Calculated properties

When fcc ytterbium (space group Fm-3m, #225) is calculated with PET-OMat-S (machine-learned potential), the V/N is 29.7 A^3/atom. In the lab, it shows a volume of 41.28 Å³/atom (diffraction).